DFT results

Formula; Space group; Theory; Remark; Result; measured
SrGa2O4; P21/c; LDA; -; formation energy -2.53 eV atom⁻¹; -
barium manganese fluoride; Cmc2_1, #36; AM05; -; "lattice parameter along the a axis 4.210 Å; lattice parameter b 15.229 Å; cell parameter along the c axis 5.984 Å"; a = 4.237, b = 15.17, c = 6.021 Å (296 K, diffraction, on the paper's own axes)
bcc Fe; Im-3m; GGA-PBE; -; bulk elastic modulus 197 GPa; bulk modulus = 168 GPa
Ti2Sm2O5S2; I4/mmm, #139; GGA-PBEsol; -; mean atomic volume 15.0 Å3/atom; volume = 15.22 Å³/atom (diffraction)
bismuth copper oxyselenide; P4/nmm, #129; vdW-DF2; -; "lattice parameter along the a axis 4.066 Å; cell parameter along the c axis 9.562 Å"; a = 3.928, c = 8.931 Å (tetragonal layered, LaFeAsO-type, 298 K, powder XRD)
nickel(II) sulfate; Cmcm, #63; HSE06+D3; D3 may have made this false; spin contribution to the Ni magnetic moment 1.74 Bohr magnetons; ordered moment = 2.1 μB (CrVO4 type, for Ni, neutron diffraction)
MnCu6La4S10; P-1, #2; LDA; -; formation energy -1.24 eV atom⁻¹; -
Ti5Si3; P63/mcm; BEEF-vdW; -; "elastic tensor component C33 275 GPa; elastic tensor component C44 94.6 GPa; elastic tensor component C66 87.2 GPa"; C33 = 268 GPa (hexagonal Ti5Si3, 298 K), C44 = 93 GPa (hexagonal Ti5Si3, 298 K), C66 = 89.3 GPa (single crystal, rectangular parallelepiped resonance)
Ruddlesden-Popper strontium orthotitanate; I4/mmm, #139; revPBE; -; formation energy -2.88 eV atom⁻¹; formation enthalpy = -2288 kJ/mol (298 K, Kubaschewski's thermochemical tables)
Heusler GaHfPd2; -; AM05; -; mean atomic volume 15.9 Å3/atom; -
calcite-type FeBO3; R-3c; r2SCAN+D4; in its own antiferromagnetic order; net magnetization 0.00 μ_B/atom; -
K4Nb2S11; Pca21; rev-vdW-DF2; -; computed band gap 1.36 eV; -
B2 IrLu; -; PBE0; -; lattice parameter along the a axis 3.343 Å; a = 3.33 Å (CsCl type)
anti-ReO3 copper(I) nitride; -; r²SCAN; -; atomization energy per atom 3.88 eV atom⁻¹; -
La3S4; I-43d, #220; PBE0; -; mean atomic volume 23.6 Å3/atom; volume = 23.52 Å³/atom (diffraction)
Magnéli phase tetratitanium heptoxide; -; r²SCAN; -; formation energy -3.26 eV atom⁻¹; formation enthalpy = -3.1937 eV/atom (298 K)